Calculated properties

Task: estimate the PBEsol result for Ca5Mg4Y (110) (space group P4/mmm) (8.2 Å thick film).
Answer: surface energy σ 0.63 J/m^2

Q: What does evGW0@r²SCAN give for NaAgGa2Se4 (space group I-4)?
A: The theoretical bandgap energy is 2.34 eV.

Q: What does MACE-MPA-0 (machine-learned potential) give for Sc2O3 (space group R-3c)?
A: The volume is 12.0 Å^3/atom.
In experiments on Sc2O3 (Ia-3), the volume is 11.89 Å³/atom (296 K, diffraction).

Task: estimate the HSE06 result for ordered In0.2Al0.8Sb (space group I-4m2).
Answer: theoretical maximum gap around the Fermi energy 1.638 eV and theoretical HOMO-LUMO gap 1.638 eV